First-principles data

HfZrV10 [C2/m, monoclinic], +1.6% (001) biaxial strain by HSE06 -> density of states within about 0.4 eV of the Fermi energy 1.133 states/eV per atom, ⟨σ_∥⟩ (tension positive) 3.350 GPa
ε-Bi2O3, -1.5% (100) biaxial strain by r²SCAN -> cell volume per atom 18.0 Å³ per atom; vs observed: unstrained Bi2O3 (Pccn): volume = 17.62 Å³/atom (293 K, diffraction)